compound & space group & system & theory & remark & K$_0$ [GPa] & observed \\
\hline
MoAs & I4$_1$md & - & MACE-MPA-0 (machine-learned potential) & - & 170 & - \\
hexagonal BN & - & initial space group P63/mmc & rev-vdW-DF2 & - & 138 & bulk modulus 36.5 GPa (hexagonal (graphite-like), 300 K) \\
ordered ZnSe$_{0.5}$Te$_{0.5}$ & P3m1 & - & GGA-PBEsol & - & 56 & - \\
LiAg$_7$ & Fm$\bar{3}$m & - & GFN1-xTB (tight binding) & - & 94 & - \\
CrMoN2 & P-6m2 & - & MACE-MPA-0 (machine-learned potential) & not the ground state & 305 & - \\
GaP & P6$_3$/mmc & under an applied pressure of 1.5 GPa & r²SCAN+rVV10 & - & 54 & GaP (F-43m) at ambient pressure: bulk modulus 88.7 GPa \\
rock-salt CuO & - & - & GGA-PBEsol & - & 206 & - \\
InAl$_2$ & I4/mmm & - & PET-OMAD-S (machine-learned potential) & - & 57 & - \\
MgI$_2$ & P4$_2$/nmc & - & r²SCAN+D3(BJ) & - & 12 & - \\
NbSiC$_2$ & P3m1 & - & PET-OMat-S (machine-learned potential) & - & 188 & - \\
LiNbP2 & R-3m & - & PET-MAD-S 1.6 (machine-learned potential) & - & 66 & - \\
IrCoSi$_4$ & R$\bar{3}$m & - & SevenNet-l3i5 (machine-learned potential) & - & 160 & - \\
In$_4$GeO$_8$ & C2/m & - & MACE-MPA-0 (machine-learned potential) & - & 76 & - \\
CuAuSn$_8$ & C222 & - & GGA-PBE & - & 51 & - \\
NbAlMo & P3m1 & - & MACE-MPA-0 (machine-learned potential) & - & 190 & - \\
Fe$_4$Co$_5$Ni & P4/mmm & - & PET-OMat-S (machine-learned potential) & - & 178 & - \\
Rb3K3Ag2O2 & P4mm & - & MACE-MPA-0 (machine-learned potential) & - & 13 & - \\
Hf$_3$CrN$_4$ & Pm$\bar{3}$m & - & MACE-MPA-0 (machine-learned potential) & - & 243 & - \\
L12 TiZn$_3$ & Pm$\bar{3}$m & - & optB88-vdW & - & 101 & - \\
δ-NbN & - & - & GGA-PBE & - & 306 & bulk modulus 348 GPa \\
ordered Zn$_2$Sn$_{0.5}$Si$_{0.5}$O$_4$ & I$\bar{4}$ & - & MACE-MPA-0 (machine-learned potential) & - & 110 & - \\
BaSr2Hf3O9 & P-3m1 & - & MACE-MPA-0+D3(BJ) (machine-learned potential) & - & 168 & - \\
In2SbBr & Cm & - & PBE+D3(BJ) & - & 16 & - \\
TiSi & Fm-3m & - & MACE-MPA-0 (machine-learned potential) & - & 114 & - \\